r2SCAN meta-GGA gives NaLaZr2O6 [Imm2] a volume per atom of 14 A^3/atom. r2SCAN+rVV10 gives InS [P-6m2] a volume per atom of 26 A^3/atom. Experimentally, InS (Pnnm) has a volume of 23.29 Å³/atom (diffraction). r2SCAN meta-GGA gives Y2Pd3Ag2 [C2/m] a volume per atom of 19 A^3/atom. r2SCAN+rVV10 gives Cs3Rb2AuBi2 [R-3m] a volume per atom of 44 A^3/atom. r2SCAN meta-GGA gives Y5RuPd2 [Pbam] a volume per atom of 25 A^3/atom. r2SCAN+U gives CaNi2O3(O2) [Pmmn] a volume per atom of 13 A^3/atom. r2SCAN+rVV10 gives EuYAuTe3 [Cmcm] a volume per atom of 29 A^3/atom. r2SCAN meta-GGA gives Cs2Gd4Cu4S9 [C2/m] a volume per atom of 23 A^3/atom. r2SCAN+rVV10 predicts that Sr2AgPbCl8 [P-1] has a volume per atom of 27 A^3/atom. r2SCAN meta-GGA gives Ni4AlSi [C2/m] a volume per atom of 11 A^3/atom. r2SCAN meta-GGA gives V2MoCr [Imm2] a volume per atom of 13 A^3/atom. r2SCAN meta-GGA predicts that AgPa2NbO8 [I-4] has a volume per atom of 13 A^3/atom. r2SCAN meta-GGA predicts that Na3PuV2S6 [C2/m] has a volume per atom of 20 A^3/atom. r2SCAN meta-GGA gives W3NiRh4 [I4/mmm] a volume per atom of 14 A^3/atom. r2SCAN+rVV10 predicts that (NH4)3(HSO4)(SO4) [C2] has a volume per atom of 8 A^3/atom. Experimentally, (NH4)3(HSO4)(SO4) (P-1) has a volume of 8.55 Å³/atom (120 K, diffraction). r2SCAN meta-GGA predicts that BaSrMo2O8 [I-4m2] has a volume per atom of 18 A^3/atom. r2SCAN meta-GGA predicts that V2WPt8 [C2/m] has a volume per atom of 15 A^3/atom. r2SCAN meta-GGA predicts that ScMg7 [I4/mmm] has a volume per atom of 23 A^3/atom. r2SCAN meta-GGA predicts that Sr4Zn3Si5 [P-6m2] has a volume per atom of 24 A^3/atom. r2SCAN meta-GGA gives Sc4GaS2 [Cmcm] a volume per atom of 20 A^3/atom. r2SCAN+rVV10 predicts that Rb3PrTm2Te6 [C2/m] has a volume per atom of 37 A^3/atom. r2SCAN+U predicts that MgFeTiO4 [P4122] has a volume per atom of 11 A^3/atom. r2SCAN+rVV10 gives Sr4N2Te [Cmcm] a volume per atom of 25 A^3/atom. r2SCAN meta-GGA predicts that La2CuAg [P4/mmm] has a volume per atom of 26 A^3/atom.